DFT results

At the PBE level, ordered CuTa0.5Nb0.5O3 (R3) shows a harmonic mean of the directional hole effective masses of 2.340 m_0.
At the PBEsol level, GeSi2N4 (Pm) (-2.4% equibiaxial strain in (001)) shows a lattice parameter a of 7.571 Å, a cell parameter along the b axis of 2.896 Å, a length of lattice vector c of 7.840 Å, a D_calc of 4.078 g/cc, a mean nearest-neighbor separation of 1.740 Å and a distance from nitrogen to the closest atom in its first coordination shell of 1.718 Å.
At the PBEsol level, rubidium potassium sulfide (RbKS3) (Cmc21) (under uniaxial strain of +3% in the [001] direction) shows a low-frequency dielectric constant of 7.5.
At the PBE+D3(BJ) level, CO2 (I-42d) shows a volume per atom of 7.7 Å³/atom. Experimentally, CO2 (Pa-3) has a volume of 14.82 Å³/atom (150 K, diffraction).
At the PBE level, cobalt nickel silicide (CoNi2Si6) (P-3m1) (-0.5% equibiaxial strain in (0001)) shows a density of electronic states g(E) within roughly 0.2 eV on either side of the Fermi level of 0.197 states/eV per atom, a ΔE vs. the undeformed cell of 0.739 meV per atom and a mean biaxial stress (tension positive) of -1.703 GPa.
At the r2SCAN level, K4SbTaO6 (P3) (remark: doubtful) shows a harmonic mean of the directional hole effective masses of 5.784 m_0.
According to PBE, Ga3ScO6 (Cm) (at 4 GPa) (remark: doubtful) has a harmonic mean of the directional hole effective masses of 4.517 m_0.
According to PBEsol, SrLaFeTiO6 (F-43m) (under uniaxial strain of -1.5% in the [111] direction) has a lattice parameter a of 7.623 Å, a D_calc of 6.393 g/cc, a mean nearest-neighbor separation of 2.044 Å, a distance from strontium to the closest atom in its first coordination shell of 2.673 Å, a distance from strontium to the furthest atom in its first coordination sphere of 2.713 Å and a mean transverse normal strain of 0.433 %.
At the PET-OMat-S+D3(BJ) (machine-learned potential) level, ordered Ga0.75Al0.25P0.5As0.5 (Cm) (under uniaxial strain of +0.75% in the [001] direction) shows a ΔE vs. the undeformed cell of 0.457 meV per atom and a uniaxial tensile stress (negative in compression) of 0.886 GPa.
At the PBE level, Bi (P4/nmm) shows a volume per atom of 35.2 Å³/atom. As measured, Bi (R-3m) has a volume of 35.07 Å³/atom (78 K, diffraction).
At the PBEsol level, hcp Cd (+2.25% [11-20] uniaxial strain, lateral dimensions fixed) (remark: without LO-TO splitting) shows a highest Γ-point phonon frequency of 115 cm⁻¹.
According to PBEsol, ordered Mg0.5Cd0.5SnO3 (R3) has a C13 of 84.45 GPa, a C33 of 186.6 GPa, a C44 of 48.90 GPa, a Voigt-Reuss-Hill Poisson ratio ν_VRH of 0.315, a speed of sound (longitudinal, polycrystalline) of 5.927 km/s and an isotropic aggregate VS of 3.081 km/s.